DFT results

formula; space group; system; experimental value; functional; remark; theoretical energy band gap [eV]
MgAl2Se4; Ama2; -; -; DFT (r2SCAN); -; 2.2
K3Ag2AuAs2; C2/m; -; -; DFT (r2SCAN); -; 1.2
TiSOCl6; P-1; -2% equibiaxial strain in (001); -; HSEsol; -; 3.6
RuPtCoAl3; P4mm; -3% equibiaxial strain in (001); -; DFT (r2SCAN); -; 0.0
MgAg2GeSe4; Fmm2; -; -; revTPSS; -; 0.4
LaPd3Ni2; P6/mmm; -; -; LDA+SOC; -; 0.0
Ag5Co2S4Br; I4mm; on the lattice of Na5Co2S4Br; -; PBEsol+DMFT; -; 0.0
TaO2; I41/a; +1.5% shear strain between [110] and [001]; TaO2 (P42/mnm): band gap 0.3 eV (film, spectroscopic ellipsometry); HSEsol; doubtful: the k-points may have missed a band edge, or a crossing of bands; 1.3